the (100) tetragonal ordered In0.2Al0.8Sb surface (space group #119) (4.4 Å film) was studied in DFT-PBEsol, where its ionization potential equals 4.99 eV.

Within LAK, triclinic ordered Sn0.5Ge0.5Se0.125Te0.875 (space group #1) is found to have a theoretical max. energy gap near E_F of 0.447 eV and a theoretical energy separation between the highest filled and lowest empty states of 0.447 eV.

Within DFT (r2SCAN), indium monotelluride-II is found to have a lattice constant a of 6.230 Å. When it is measured, a = 6.177 Å (298 K).

the (0001) rhombohedral Fe6ZrGe4 surface (space group #166) (6.6 Å film) was studied in SOGGA (remark: not the ground state), where its largest local magnetic moment (spin contribution) equals 2.459 Bohr magnetons.

the (010) orthorhombic Ga2AlP2Sb surface (space group #44) (12.0 Å film) was studied in hybrid DFT (HSE06), where its avg. NN distance r_NN equals 2.403 Å, its separation of the film's two opposite outermost atomic planes equals 10.46 Å and its smallest interatomic separation equals 2.357 Å.

Sn-site Mg (MgSn) in tetragonal BaAg2GaSn (space group #129) (25% Mg) was studied in DFT (r2SCAN) (remark: doubtful), where its electronic DOS in a window of about ±0.4 eV centered on the Fermi energy equals 0.453 states/eV per atom.

Pt-site Pb (PbPt) in hexagonal Pt2B (space group #194) (1 in 16) was studied in HLE17, where its electronic DOS in a window of about ±0.4 eV centered on the Fermi energy equals 0.319 states/eV per atom.

Within HSE03, a neutral Si vacancy (next to 4 Si, 2 Ta and 2 Ti) in ZrTiTa2Si8 (space group Amm2) (36-atom cell) is found to have an electronic DOS in a window of about ±0.4 eV centered on the Fermi energy of 0.299 states/eV per atom.

Within PET-OMat-S (machine-learned potential), tetragonal Mn2Pd12BiSb (space group #139) is found to have a K_0 of 138 GPa.

Within r2SCAN+SOC, the (11-20) hexagonal SrPdP surface (space group #194) (6.1 Å film) (remark: doubtful: it includes the strain energy of another functional's geometry) is found to have a surface energy per unit area of 1.13 J m⁻².

A neutral native S interstitial (S_{i}) in orthorhombic cobalt sulfarsenide (CoAsS) (space group #31) (24-atom cell) was studied in vdW-DF-cx, where its electronic DOS in a window of about ±0.4 eV centered on the Fermi energy equals 0.356 states/eV per atom, its spin polarization around the Fermi energy equals -4.10 %, its net spin magnetization integrated over the cell equals 0.632 Bohr magnetons and its largest local magnetic moment (spin contribution) equals 0.420 Bohr magnetons.

monoclinic LaRuSi2 (space group #11) was studied in DFT-PBEsol, where its electronic DOS in a window of about ±0.2 eV centered on the Fermi energy equals 0.423 states/eV per atom.

Within DFT (r2SCAN), the (10-11) rhombohedral Mg2Hf2Pt3 surface (space group #166) (11.7 Å film) is found to have a surface energy per unit area of 1.82 J m⁻².

A neutral vacant N site (Va_{N}) in triclinic VNCl4 (space group #2) (36-atom cell) was studied in rVV10, where its net spin magnetization integrated over the cell equals 1 Bohr magnetons and its largest local magnetic moment (spin contribution) equals 0.897 Bohr magnetons.

Within DFT (r2SCAN), Ti-site Pb (PbTi) (8-fold site) in Mn5Si3-type pentatitanium trisilicide (1 in 30) is found to have an electronic DOS in a window of about ±0.4 eV centered on the Fermi energy of 0.674 states/eV per atom.

the (100) tetragonal Ga2SbS4 surface (space group #87) (14.4 Å film) was studied in DFT-PBEsol, where its E_vac − E_F equals 5.55 eV.